* α-quartz germanium(IV) oxide (P3_221): HSE03 calculated Eg (direct) 4.894 eV [expt.: band gap 6.6 eV (hexagonal, quartz type)]
* hexagonal boron nitride, +1% uniaxial strain parallel to [1-100]: GW (G₀W₀@PBE) calculated Eg (direct) 5.061 eV [expt.: BN (hexagonal layered, P63/mmc): smallest direct gap 6.36 eV (film, 300 K, photocurrent excitation spectroscopy)]
* tetragonal Cs2IBr (P4/mmm): GW (G₀W₀@PBEsol) calculated Eg (direct) 5.762 eV
* cubic perovskite potassium metaniobate: PBE0 calculated Eg (direct) 4.287 eV